First-principles data

1. tetragonal RhAl₃ in P4/nmm: PET-OMat-S (machine-learned potential) B0 110 GPa
2. monoclinic Cu₂CdGeSTe₃ in Cm: SevenNet-0 (machine-learned potential) B0 45 GPa
3. SrO3 in Aea2: SevenNet-0+D3(BJ) (machine-learned potential) B0 62 GPa
4. tetragonal Zr₄PdZn in P4/mmm: DFT (PBEsol) B0 120 GPa
5. rhombohedral NbRu₃Si₄ in R3: MACE-MPA-0 (machine-learned potential) B0 212 GPa
6. cubic WRh₇ in Fm3̄m: GFN1-xTB (tight binding) B0 215 GPa
7. monoclinic Zr₃Se₂SH₃Cl₃ in Cm: HSE06+D3(BJ) B0 53 GPa
8. CdHgZn2Te3Se in Cm: PET-OMat-S (machine-learned potential) B0 40 GPa
9. ZrAgZn2 in Fm-3m: DFT (PBEsol) B0 120 GPa
10. Ga2Al2P3Sb in C2: PET-OMAD-S (machine-learned potential) B0 72 GPa
11. trigonal SnGeSi₄ in P3m1: DFT (PBEsol) B0 77 GPa
12. rhombohedral HgAsP in R3m: DFT (r2SCAN) B0 24 GPa
13. cubic Zr₃Ga in Pm3̄n: DFT (PBEsol) B0 109 GPa
14. tetragonal AgMg₂AlSe₄ in I4̄2m: DFT (PBEsol) B0 53 GPa
15. WMo2S5Se in P3m1: rVV10 B0 57 GPa
16. tetragonal Ta₄RhAu₃ in I4/mmm: PET-OMat-S (machine-learned potential) B0 200 GPa
17. orthorhombic NbTaMo₄ in Cmm2: PET-OMAD-S (machine-learned potential) B0 226 GPa
18. rhombohedral HfW₂Si₂C₅ in R3m: PET-OMat-S (machine-learned potential) B0 194 GPa
19. cubic TiMo₃CN₃ in Pm3̄m: hybrid DFT (HSE06) B0 360 GPa
20. ZrTiPdPtSi2 in I212121: Hartree-Fock B0 166 GPa
21. Mg4PtZnGe2 in P-6m2: PET-OMat-S (machine-learned potential) B0 68 GPa
22. orthorhombic Ni₅Ge in Cmmm: DFT (PBEsol) B0 222 GPa
23. scheelite-type zirconium orthogermanate, external pressure of 10 GPa: PET-OMAD-S (machine-learned potential) B0 262 GPa; vs measured: ZrGeO4 (I41/a): bulk modulus 238 GPa (high-pressure angle-dispersive powder X-ray diffraction)
24. hexagonal NbCu₂Al in P6₃/mmc: DFT (PBEsol) B0 166 GPa
25. cubic MnFe₂Sn in Fm3̄m: SevenNet-l3i5 (machine-learned potential) (remark: not the ground state) B0 140 GPa
26. MgPd2Ga in P4/mmm: HISS (remark: doubtful: it relaxed to a cell whose proportions differ from the given one's by over 8%) B0 132 GPa
27. YLuRu4Ge2Si2 in Amm2: SevenNet-l3i5 (machine-learned potential) B0 144 GPa
28. rhombohedral Cd₆ZnS₇ in R3m: DFT (PBEsol) B0 63 GPa
29. hexagonal TiRhSn in P6₃/mmc: DFT (PBEsol) B0 169 GPa
30. trigonal MgMn₃Se₃Te in P3m1: MACE-MPA-0 (machine-learned potential) (remark: not the ground state) B0 43 GPa
31. monoclinic AuSbO₄ in C2/c: DFT (PBEsol) B0 38 GPa
32. orthorhombic La₂Zr₂BiPb in Imma: DFT (PBEsol) B0 68 GPa